First-principles data

1. Ca5In2Sb6 (space group Pbam, no. 55): HSE06+D3 theoretical band gap 0.58 eV; vs measured: band gap 0.64 eV (orthorhombic)
2. Ca5In3 (space group I4/mcm): r²SCAN (remark: the magnetic order is undecided) magnetic moment 0.01 μB per atom
3. Ca3Hf2O7 (space group Cmc2_1, no. 36): HSE theoretical band gap 6.16 eV
4. Mg6SSe5 (space group C2/m, no. 12): HSE formation energy -1.43 eV per atom
5. Ga3Mg2Mn (1 1 2) surface (space group Cmcm, no. 63): r²SCAN (remark: on (112), N next to Mg and Mn, H to Ga and Mn) energy of NH3's fragments side by side in r2SCAN -0.75 eV
6. Al53GaN54 (space group R3, no. 146): HSE theoretical band gap 5.54 eV
7. GeLa3Te2 (space group Immm, no. 71): r²SCAN+rVV10 elongation of the equilibrium shape 1.1, flatness of the equilibrium shape 1.046, share of the equilibrium shape on its main form of face 48 %, mean surface energy of the equilibrium shape 0.69 J/m², formation energy of a 5 nm particle -1.441 eV per atom, sphericity of the equilibrium shape 0.83
8. Nb3Te2 (space group I4/mmm, no. 139), scheme: MBD-FI, parts: layers: HSE06+MBD-FI (on r²SCAN+D4's structures) exfoliation energy in HSE06+MBD-FI 32.48 meV/Å²
9. Ge3Ti5 (space group P6_3/mcm, no. 193): r²SCAN volume 16.0 Å³ per atom; vs measured: volume 16.06 Å³/atom (diffraction)
10. Ti3GeO8 (space group P2/m): derived from HSE06, and from the study of self-trapping (r²SCAN, with the carrier's self-interaction removed), with any spin-orbit correction theoretical band gap, with any spin-orbit shift, less the depth of the self-trapped hole's level 2.30 eV
11. Nb4O5 (2 0 1) surface (space group P4_2/nmc, no. 137): r²SCAN (remark: on (201), next to Nb) barrier to splitting adsorbed CH4 in r2SCAN 0.33 eV, barrier to splitting gaseous CH4 in r2SCAN 0.189 eV, energy of CH4's fragments side by side in r2SCAN -0.64 eV, transition-state energy for splitting CH4 in r2SCAN 0.19 eV
12. NaNd5Se8 (space group I-4, no. 82): r²SCAN electronic permittivity by r2SCAN 8.40